MEAM (force field) run on C14 Laves phase NbFe2 (space group P63/mmc) finished: volume = 13.6 Å³ per atom
DFT (PBEsol) run on rhombohedral PbSnSTe (space group R3m) finished: volume = 28.0 Å³ per atom
MACE-MPA-0+D3(BJ) (machine-learned potential) run on shcherbinaite (V2O5) finished: volume = 13.1 Å³ per atom [lab value: volume 12.91 Å³/atom (diffraction)]
MACE-MPA-0 (machine-learned potential) run on tetragonal Pb3STe2 (space group I4/mmm) finished: volume = 32.8 Å³ per atom
DFT (PBEsol) run on tetragonal Si3C2Ge (space group I-4m2) finished: volume = 13.2 Å³ per atom
PET-OMAD-S (machine-learned potential) run on orthorhombic Ti2CN (space group Cmmm) finished: volume = 9.6 Å³ per atom
PET-OMat-S (machine-learned potential) run on hexagonal TiCrP (titanium chromium phosphide) (space group P-62m) finished: volume = 12.8 Å³ per atom [lab value: volume 12.96 Å³/atom (diffraction)]
DFT (PBE) run on rhombohedral intermetallic Ag3In2 (space group R-3m) finished: volume = 20.6 Å³ per atom
DFT (PBEsol) run on PtNiGeSi (space group Pmn21) finished: volume = 14.0 Å³ per atom
MACE-MPA-0 (machine-learned potential) run on monoclinic Ge3Sn2SiN8 (space group C2) finished: volume = 12.6 Å³ per atom
DFT (r2SCAN) run on monoclinic Zr2GeSi3O12 (space group P2) finished: volume = 14.9 Å³ per atom
rigid-ion Morse (force field) run on ZnGeO3 (space group Ibam) finished: volume = 13.9 Å³ per atom
DFT (PBEsol) run on orthorhombic intermetallic RhCoNi3 (space group Imm2) finished: volume = 11.1 Å³ per atom
PET-MAD-S 1.6 (machine-learned potential) run on hexagonal Y3CdGaS7 (yttrium cadmium gallium sulfide) (space group P63) finished: volume = 21.4 Å³ per atom
DFT (PBE) run on rhombohedral YGaAl2O6 (yttrium gallium aluminum oxide) (space group R3) finished: volume = 10.3 Å³ per atom
DFT (PBE) run on cubic ZnCdAl4O8 (zinc cadmium aluminum oxide) (space group F-43m) finished: volume = 10.3 Å³ per atom
DFT (PBEsol) run on orthorhombic intermetallic WMo (space group Imma) finished: volume = 15.5 Å³ per atom
DFT (PBE) run on monoclinic In3Ga2P3Sb2 (space group Cm) finished: volume = 27.9 Å³ per atom
EAM (force field) run on orthorhombic intermetallic Fe3Co (space group Cmmm) finished: volume = 11.5 Å³ per atom
DFT (PBEsol) run on Al2AsSb (space group R3m) finished: volume = 26.0 Å³ per atom
r2SCAN+D3(BJ) run on InGaSe2 (space group P3m1) finished: volume = 26.9 Å³ per atom
PET-OMat-S (machine-learned potential) run on trigonal TiMoN (titanium molybdenum nitride) (space group P3m1) finished: volume = 12.3 Å³ per atom
SevenNet-0 (machine-learned potential) run on orthorhombic LiAgGa2S4 (lithium silver gallium sulfide) (space group Fmm2) finished: volume = 21.2 Å³ per atom
MACE-MPA-0 (machine-learned potential) run on fluorite-type MgF2 finished: volume = 10.2 Å³ per atom [lab value: MgF2 (P42/mnm): volume 10.88 Å³/atom (diffraction)]